First-principles data

Calculations on ordered SnS0.5Se0.5 (No. 166) with PBEsol yield an atomic volume of 25 Å³/atom.
Calculations on SnCdTe2 (No. 166) with PBEsol yield an atomic volume of 29 Å³/atom.
Calculations on InAlO3 (No. 155) with LDA yield an atomic volume of 10 Å³/atom.
With PBE, we obtain for Sn4Ge8SeS3Te8 (P3m1) an atomic volume of 28 Å³/atom.
With PBE, we obtain for TiVO4 (No. 7) an atomic volume of 10 Å³/atom.
Calculations on CdBiS2Br (C2/m) with r2SCAN yield an atomic volume of 25 Å³/atom. As measured, it has a volume of 24.94 Å³/atom (293 K, diffraction).
With SevenNet-l3i5 (machine-learned potential), we obtain for Ru2FeSn (Fm-3m) an atomic volume of 15 Å³/atom. Experimentally, Ru2FeSn (Fm-3m) has a volume of 14.91 Å³/atom (diffraction).
With PBE, we obtain for Ca2Mg2CdCuS6 (P31m) an atomic volume of 22 Å³/atom.
With PET-OMat-S (machine-learned potential), we obtain for D022 VNi3 (I4/mmm) an atomic volume of 11 Å³/atom. As measured, it has a volume of 11.31 Å³/atom (diffraction).
With PBEsol, we obtain for HfMoN2 (P-6m2) an atomic volume of 11 Å³/atom.
With LDA, we obtain for hexagonal molybdenum monophosphide an atomic volume of 14 Å³/atom. Experiment gives it a volume of 14.35 Å³/atom (diffraction).
With PBE+D3(BJ), we obtain for ordered InSe0.5S0.5 (No. 164) an atomic volume of 28 Å³/atom.
Calculations on Ga2PAs (Pmc21) with PET-MAD-S 1.6+D3(BJ) (machine-learned potential) yield an atomic volume of 21 Å³/atom.
Calculations on In6P3SbAs2 (No. 157) with PBEsol yield an atomic volume of 28 Å³/atom.
With PET-OMat-S (machine-learned potential), we obtain for CaInAl2As (P3m1) an atomic volume of 24 Å³/atom.
Calculations on InGa2P3 (No. 44) with PBEsol yield an atomic volume of 22 Å³/atom.
Calculations on scotlandite (lead sulphite) with PBEsol yield an atomic volume of 14 Å³/atom. Experimentally, it has a volume of 14.77 Å³/atom (diffraction).
With PBEsol, we obtain for NiPtSi (No. 189) an atomic volume of 13 Å³/atom.
With r2SCAN, we obtain for AlGa2As3 (P3m1) an atomic volume of 23 Å³/atom.
With PBEsol, we obtain for NaMoO3 (No. 167) an atomic volume of 11 Å³/atom.
Calculations on TiAlGa2O6 (No. 146) with SevenNet-l3i5 (machine-learned potential) yield an atomic volume of 10 Å³/atom.
With vdW-DF-C09, we obtain for ordered Cd0.5Hg0.5Te (No. 8) an atomic volume of 34 Å³/atom.
Calculations on Cu12Sn2SiGe (No. 42) with PET-MAD-S 1.6 (machine-learned potential) yield an atomic volume of 13 Å³/atom.
With r2SCAN, we obtain for InAl3AsP3 (Cm) an atomic volume of 22 Å³/atom.